Computed values

Q: What does DFT (r2SCAN) give for Hf3Al4C6 (R-3m)?
A: The bulk modulus is 205 GPa.

Task: estimate the DFT (r2SCAN) result for cubic Mg3ZnO4 (magnesium zinc oxide) (Pm-3m).
Answer: total magnetic moment per atom 0.00 μ_B/atom

Task: estimate the r²SCAN+rVV10 result for hexagonal RbHgSb (rubidium mercury antimonide) (P63/mmc).
Answer: relative energy of the half-Heusler phase 268 meV per atom

Task: estimate the DFT (r2SCAN) result for the (11-2) face of H-lanthanum orthoborate.
Answer: surface energy σ 0.81 J m⁻²

Task: estimate the HSEsol result for beta-iron disilicide.
Answer: total magnetic moment per atom 0.00 μ_B/atom

Q: What does DFT (r2SCAN) give for orthorhombic As1 Ca1 Na1 O4 (Cmcm)?
A: The V/N is 13.7 Å^3/atom.
In experiments on As1 Ca1 Na1 O4 (Pnma), the volume is 14.32 Å³/atom (173 K, diffraction).

Q: What does r²SCAN linear response, Monte Carlo give for zircon-type praseodymium chromate(V)?
A: The T_N (linear response) is 30 K.

Q: What does DFT (r2SCAN) give for Ti7Sn3H2 (Cmmm)?
A: The formation energy from the elements is -0.43 eV atom⁻¹.

Q: What does DFT (r2SCAN) give for trigonal CoV2F9 (cobalt vanadium fluoride) (P-3m1)?
A: The volumetric mass density is 3.24 g/cc, the energy above the lowest-energy combination of other phases is 25 meV per atom, the E_coh per atom is 4.78 eV atom⁻¹ and the DOS at the Fermi level is 0.31 per eV per atom.

Q: What does r²SCAN+rVV10 give for Be2SiO4 (R-3)?
A: The V/N is 8.8 Å^3/atom.
As measured, it has a volume of 8.75 Å³/atom (298 K, diffraction).

Q: What does DFT (r2SCAN) give for kagome Fe3Sn2 (R-3m)?
A: The V/N is 16.4 Å^3/atom.

Q: What does r²SCAN+rVV10 give for hexagonal H1 I1 S1 Sr1 (P63mc)?
A: The V/N is 29.3 Å^3/atom.

Task: estimate the r²SCAN+rVV10 result for tetragonal I2 K2 O1 Rb2 (I4/mmm).
Answer: modulus of rigidity (G) 7 GPa and elastic modulus 19 GPa

Task: estimate the DFT (r2SCAN) result for tetragonal CaNi4As3 (calcium nickel arsenide) (P4/mmm).
Answer: volumetric mass density 6.85 g/cc, energy above the lowest-energy combination of other phases 48 meV per atom, E_coh per atom 4.18 eV atom⁻¹ and DOS at the Fermi level 0.70 per eV per atom

Task: estimate the DFT (r2SCAN) result for tetragonal Li1 N2 P1 (I-42d).
Answer: modulus of rigidity (G) 107.3 GPa and elastic modulus 258 GPa

Task: estimate the r²SCAN+U+rVV10 result for TiF3 (C2/c).
Answer: bulk modulus 29 GPa

Q: What does an optimally tuned hybrid with spin-orbit coupling give for chalcopyrite copper gallium disulfide?
A: The calculated band-gap energy is 2.37 eV.
When it is measured, the band gap is 2.38 eV (chalcopyrite, 298 K).

Task: estimate the DFT (r2SCAN) result for the (10-1) face of monoclinic C3 O2 Ti6 (C2/m).
Answer: surface energy σ 1.80 J m⁻²

Task: estimate the DFT (r2SCAN) result for cubic V2MoRu intermetallic (Fm-3m).
Answer: volumetric mass density 9.02 g/cc, energy above the lowest-energy combination of other phases -25 meV per atom, E_coh per atom 5.63 eV atom⁻¹ and DOS at the Fermi level 0.34 per eV per atom

Q: What does r²SCAN+rVV10 give for monoclinic F1 O4 Sb3 (P2/c)?
A: The volumetric mass density is 5.85 g/cc, the energy above the lowest-energy combination of other phases is 9 meV per atom and the E_coh per atom is 4.21 eV atom⁻¹.

Task: estimate the DFT (r2SCAN) result for tetragonal Al4 As4 Cd1 S1 (I-4).
Answer: volumetric mass density 3.96 g/cc and E_coh per atom 3.60 eV atom⁻¹

Task: estimate the DFT (r2SCAN) result for rhombohedral Rb2Sr3I8 (rubidium strontium iodide) (R-3m).
Answer: V/N 52.9 Å^3/atom

Task: estimate the DFT (r2SCAN) result for rhombohedral Fe5Ge2 (iron germanide) (R-3m).
Answer: total magnetic moment per atom 1.75 μ_B/atom

Q: What does DFT (r2SCAN) give for hexagonal Mn4SnSb3 (manganese tin antimonide) (P-6m2)?
A: The formation energy from the elements is -0.18 eV atom⁻¹.